[PBE0] trigonal AlIn2AsSb2 [P3m1, No. 156]: calculated VBM–CBM gap = 0.00 eV
[LDA] olivine FeLiPO4 (remark: not the ground state): largest single-site spin moment (m_max) = 3.570 μB; vs expt.: ordered moment 3.93 μB (olivine, single crystal, for Fe, 10 K, single-crystal neutron diffraction)